With PBEsol, we obtain for B27 TiSi(001) surface (9.9 Å thick) a work function of 4.1 eV. With optB86b-vdW, we obtain for a free-standing 2D crystal of 1T-TiSe₂ in P3̄m1, trigonal (2-layer slab) a work function of 5.5 eV. With PBEsol, we obtain for VHf₂CN₂(010) surface in Imm2, orthorhombic (8.9 Å thick) (remark: not the ground state; doubtful) a work function of 3.0 eV. Calculations on the (100) surface of PrSbTe in P4/nmm (4.4 Å film) with PBE yield a work function of 4.9 eV. Calculations on a (101)-oriented film of Ni₂SrAs₂ (around 8 Å in thickness, indices relative to the ordered structure's axes) with PW91 yield a work function of 4.4 eV. Calculations on Mg₂PdPt(010) surface in C2/m, monoclinic (6.0 Å thick) with r2SCAN yield a work function of 3.9 eV. With PBE+D3(BJ), we obtain for a free-standing 2D crystal of H₂CuSO₅ in P1̄, triclinic (2-layer slab) (remark: doubtful) a work function of 6.6 eV. Calculations on Ta₂ZrC₃(101̄0) surface in P3̄m1, trigonal (11.0 Å thick) with PBE yield a work function of 4.5 eV. Calculations on RhRu₂(001) surface in C2/c, monoclinic (4.2 Å thick) with PBEsol yield a work function of 5.2 eV. With revPBE, we obtain for a free-standing 2D crystal of 1T-TaS₂ in P3̄m1, trigonal (2-layer slab) a work function of 5.0 eV. Experiment gives TaS2 (P-3m1) a work function of 5.2 eV. With PBEsol, we obtain for cubic NbC(110) surface (6.3 Å thick) a work function of 4.0 eV. In experiments on NbC (Fm-3m), the work function is 3.8 eV. With PBEsol, we obtain for NiPd₂RuGe₂(001) surface in P4̄m2, tetragonal (19.5 Å thick) a work function of 4.7 eV.